DFT results

Au₄Fr₄SSe₃ (space group Imm2) / HSE06 (remark: doubtful: it includes the strain energy of another functional's geometry) / energy of mixing from FrAuSe and FrAuS in the Cmcm structure: 1.155 meV/atom
O₄PbZr (space group I4₁/a) / HISS / computed smallest direct gap: 3.738 eV
SrCu2Si2 (space group I4/mmm) / r²SCAN / resistivity from phonons at 300 K (in the basal plane): 11.80 μΩ cm / resistivity from phonons at 300 K (along c): 7.779 μΩ cm / electron-phonon coupling constant λ: 0.298 / electrons' mean free path at 300 K: 12.71 nm
S₂Sn (space group I4̄2d) / WC / computed band gap: 1.85 eV; vs experimental value: S2Sn (hexagonal, P-3m1): band gap = 2.3 eV
NbTa₃Te₈ (space group R3̄m) / HSE06+D3(BJ) / volume: 24.6 Å³/atom
AlFeMnPt (space group F4̄3m) / GGA-PBEsol / elastic Debye temperature: 400.4 K
In2Al5N4As3 (space group R3m) / HSE06 / computed band gap: 0.00 eV
NiRhW₆ (space group Pm3̄) / MS-B86bl / computed band gap: 0.00 eV
Bi₂GeIn₂ (space group C2/m) / PET-OMat-S (machine-learned potential) / lowest optical phonon at the zone centre (negative if imaginary): 19.12 cm⁻¹
YRh2NiB (space group P4/mmm) / PET-OMat-S (machine-learned potential) / elastic constant C44: 55.41 GPa / Poisson's ratio (Hill average): 0.305 / longitudinal speed of sound in a polycrystal: 5.614 km/s / transverse speed of sound in a polycrystal: 2.972 km/s / elastic Debye temperature: 408.9 K
TaTi3C2N2 (space group I4/mmm) / HSE06 / volume: 9.9 Å³/atom
FH₂Na₃ (space group P3̄m1) / SevenNet-0 (machine-learned potential) / volume: 13.1 Å³/atom
CaGeZn (space group P4/nmm) / GGA-PBEsol / energy of formation: -0.53 eV/atom
CMn₈N (space group Fm3̄m) / LDA / computed band gap: 0.00 eV
wurtzite CdS (space group P6₃mc), +3% axial strain along [0001] at fixed cross-section / optB88-vdW / computed smallest direct gap: 0.857 eV; vs experimental value: unstrained CdS (P63mc): band gap = 2.58 eV (at 1.3 K)
cubic SeZn, +1.5% uniaxial strain parallel to [001] / r²SCAN+D3(BJ)-ATM (remark: without LO-TO splitting) / top optical phonon: 208 cm-1; vs experimental value: unstrained SeZn (zinc blende, F-43m): highest zone-centre phonon = 205 cm⁻¹ (powder, 300 K, Raman scattering)
Br₇IMg₂Nb₂ (space group Cm) / PBEsol+DMFT / largest lasting moment of a d shell in the paramagnet: 1.174 μB / largest instantaneous moment of a d shell: 1.845 μB
GaLu₃N₆Y₂ (space group P6̄m2) / GAM / hole mass (harmonic mean over directions): 0.318 m_e
Al₇As₃P₄ (space group R3m) / LDA / energy of formation: -0.57 eV/atom
CdTe₂Zn (space group I4̄2d) / LDA / volume: 30.3 Å³/atom
Cd2AsI (space group I-42d) / r²SCAN / volume: 34.0 Å³/atom
scheelite-type SrMoO4 (space group I41/a), +0.75% biaxial strain in the (001) plane / HSE06+BSE / binding energy of the lowest direct exciton: 1.763 eV / energy of the lowest bright exciton: 3.832 eV / refractive index at 589 nm with excitons: 2.018; vs experimental value: unstrained SrMoO4 (scheelite, I41/a): refractive index = 1.94 (single crystal)
MgNScZr₂ (space group P4/mmm), (001) plane strained biaxially by +2.4% / LDA / lowest optical phonon at the zone centre (negative if imaginary): 174.5 cm⁻¹
As₄Mg₂Sr₃ (space group C2/m) / PET-OMat-S (machine-learned potential) / energy of formation: -0.97 eV/atom
AlGaO₂ (space group R3̄m), +1.2% uniaxial strain parallel to [11̄00] / GGA-PBEsol / lowest optical phonon at the zone centre (negative if imaginary): 106.0 cm⁻¹
MgPt2Si2 (space group C2/m) / r²SCAN-L / computed band gap: 0.00 eV
Mo₃N (space group P6₃22) / rev-vdW-DF2 / energy of formation: -0.29 eV/atom
K2BaTa2O7 (space group I4/mmm), at 16 GPa / GGA-PBEsol / volume: 13.0 Å³/atom
Au₃NbW₂ (space group P4/mmm) / GGA-PBEsol / volume: 16.3 Å³/atom
O₂PdRh delafossite, -3% uniaxial strain parallel to [112̄0] / r²SCAN / density of states within about 0.2 eV of the Fermi level: 0.143 states/eV per atom / energy relative to the unstrained cell: 5.105 meV/atom / uniaxial stress, positive in tension: -4.776 GPa
CdCl₂FrI (space group P4/mmm) / HSE06 / density: 5.140 g/cm³ / mean distance to the nearest neighbour: 2.976 Å / lattice constant a: 5.406 Å / lattice constant c: 5.895 Å / mean distance from Cl to its 2 nearest neighbours: 2.703 Å / mean distance from I to its 2 nearest neighbours: 2.947 Å
Ag₂Cu₃Ir (space group P3̄m1) / GGA-PBEsol / lowest optical phonon at the zone centre (negative if imaginary): 44.37 cm⁻¹